Calculated properties

Within r2SCAN0, In3PAs2 in Pm, monoclinic is found to have a calculated max. energy gap near EF of 1.665 eV and a calculated energy gap between occupied and unoccupied states of 1.665 eV. Measurements on In3PAs2 (alloy, F-43m) find a band gap of 0.7 eV (0 K, transmission edge and photoluminescence).
Ge5Si in P-6m2, hexagonal was studied in PBE0-1/3, where its calculated max. energy gap near EF equals 1.802 eV and its calculated energy gap between occupied and unoccupied states equals 1.802 eV.
A vanadium-on-Mo substitution in YMoN3 in C2/c, monoclinic (1 in 8) was studied in DSH (remark: doubtful), where its calculated max. energy gap near EF equals 1.700 eV.
Within HISS, the neutral Vac(F) defect in RbHgGaF6 in P312, trigonal (27-atom cell) is found to have a calculated max. energy gap near EF of 3.330 eV, a calculated energy gap between occupied and unoccupied states of 1.911 eV, a total spin moment ms of the cell of 1 Bohr magnetons and a largest single-site spin moment (m_max) of 0.325 Bohr magnetons.
Within HSE, W substituting for Y in A-type Y2O3 in P-3m1 (1 in 18) (remark: doubtful) is found to have a calculated max. energy gap near EF of 2.953 eV. In experiments on undoped Y2O3 (Ia-3), the band gap is 5.8 eV.
Ti substituting for Sn in SnSb2Te4 in R-3m (1 in 4) was studied in r2SCAN+rVV10, where its calculated max. energy gap near EF equals 0.389 eV.
The P(S) defect (site 2 of 4) in SnBi4S7 in P-3m1, trigonal (1 in 21) was studied in HSE (remark: doubtful), where its calculated max. energy gap near EF equals 0.361 eV.
Rb substituting for K (site 1 of 2) in K2TlAsCl6 in R3 (1 in 6) was studied in DD-RSH-CAM, where its calculated max. energy gap near EF equals 3.678 eV and its calculated energy gap between occupied and unoccupied states equals 3.678 eV.
Within HSE, BaGaBO3F2 in P63/m is found to have a calculated max. energy gap near EF of 7.142 eV and a calculated energy gap between occupied and unoccupied states of 7.142 eV.
Within r²SCAN, the N(O) defect (next to 1 W) in WO3 in P63cm, hexagonal (1 in 18) (remark: doubtful) is found to have a calculated max. energy gap near EF of 0.736 eV. Measurements on WO3 (P21/c) find a band gap of 2.7 eV (n-type).
Within HSE, Rb2NaIrCl6 in I4/m is found to have a calculated max. energy gap near EF of 3.273 eV and a calculated energy gap between occupied and unoccupied states of 3.273 eV.
Within HSE, the Cu(Mg) defect in MgC2 in P42/mnm, tetragonal (1 in 16) is found to have a calculated max. energy gap near EF of 2.683 eV, a calculated energy gap between occupied and unoccupied states of 2.683 eV, a total spin moment ms of the cell of 1 Bohr magnetons and a largest single-site spin moment (m_max) of 0.626 Bohr magnetons.
The neutral Vac(Sn) defect in MgSnO2 in Aem2, orthorhombic (32-atom cell) was studied in LDA, where its calculated max. energy gap near EF equals 1.397 eV and its calculated energy gap between occupied and unoccupied states equals 1.397 eV.
The Gd(Hf) defect in 1T-HfS2 in P-3m1, trigonal (1 in 9) was studied in HISS, where its calculated max. energy gap near EF equals 2.008 eV and its calculated energy gap between occupied and unoccupied states equals 0.000 eV. In the lab, undoped HfS2 (1T layered, P-3m1) shows a band gap of 2.0 eV.
Within DD-RSH-CAM, Cu substituting for Ag in chalcopyrite AgGaSe2 in I-42d (1 in 10) is found to have a calculated max. energy gap near EF of 1.851 eV and a calculated energy gap between occupied and unoccupied states of 1.851 eV. Experimentally, undoped AgGaSe2 (I-42d) has a band gap of 1.83 eV.
Within MGGAC, γ-PbGe4O9 is found to have a calculated max. energy gap near EF of 4.440 eV and a calculated energy gap between occupied and unoccupied states of 4.440 eV.
Within CAM-B3LYP, HfVBr6 in P-31m is found to have a calculated max. energy gap near EF of 5.410 eV, a calculated energy gap between occupied and unoccupied states of 5.410 eV and a largest single-site spin moment (m_max) of 2.615 Bohr magnetons.
Within r²SCAN, Pb substituting for Ge (next to 1 Al and 3 Ge) in AlGeP in P3m1 (1 in 8) is found to have a calculated max. energy gap near EF of 0.410 eV and a calculated energy gap between occupied and unoccupied states of 0.410 eV.
Within MS-PBEl, the Ge(Mg) defect in CaTi2O4-type MgAl2O4 (1 in 6) is found to have a calculated max. energy gap near EF of 3.788 eV and a calculated energy gap between occupied and unoccupied states of 3.788 eV.
Within DD-r2SCANH, the neutral Vac(Fr) defect (12-fold site) in Fr3IrF6 in Fm-3m, cubic (40-atom cell) (remark: doubtful: the run may have ended in a false, metastable or unconverged electronic or spin state) is found to have a calculated max. energy gap near EF of 2.046 eV and a calculated energy gap between occupied and unoccupied states of 1.711 eV.
HfGe4SiN8 in R3m, rhombohedral was studied in vdW-DF2, where its calculated max. energy gap near EF equals 1.480 eV and its calculated energy gap between occupied and unoccupied states equals 1.480 eV.
The S(N) defect (site 5 of 6) in Zn3Al2Zr3N8 in Cm, monoclinic (1 in 16) was studied in optB88-vdW, where its calculated max. energy gap near EF equals 1.586 eV and its calculated energy gap between occupied and unoccupied states equals 0.000 eV.
Mg2ScBiO6 in R3, rhombohedral was studied in optB86b-vdW, where its calculated max. energy gap near EF equals 2.606 eV and its calculated energy gap between occupied and unoccupied states equals 2.118 eV.
Sr2PtH4 in I4/mmm, tetragonal was studied in HSE12s, where its calculated max. energy gap near EF equals 1.280 eV and its calculated energy gap between occupied and unoccupied states equals 1.280 eV.